DFT results

Compound; Symmetry; Case; Method; Calculated lowest direct bandgap [eV]; measured
β-tetraphosphorus pentasulfide; -; under 3 GPa pressure; HSE06; 2.992; -
GeBi2Sb2Te7; P3m1; +1.5% shear strain between [1-100] and [0001]; PBEsol; 0.266; -
matlockite-type BaFBr; P4/nmm, #129; uniaxial ε_[110] = +2.4%, ε_⊥ = 0; HSE06; 6.094; unstrained BaFBr (P4/nmm): optical gap = 7.6 eV (excitation spectrum threshold)
Sc3AlN4; Cmmm, #65; (001) biaxial strain, ε = -1.6%; HSEsol; 1.071; -
CsCu2Cl3; Cmcm, #63; (001) biaxial strain, ε = +1.6%; r²SCAN; 2.319; CsCu2Cl3 (Cmcm): optical gap = 4.33 eV (film, 90 K, optical absorption)
InGaS3; -; 2D form, in the InGaSe3 lattice; HSE03; 1.385; -
Ag2Cu2TeO6; C2/m, #12; -; revPBE+D3(BJ); 0.768; -
InSbSeTe2; -; 2D form, biaxially strained in plane by +1%; HSEsol; 1.155; -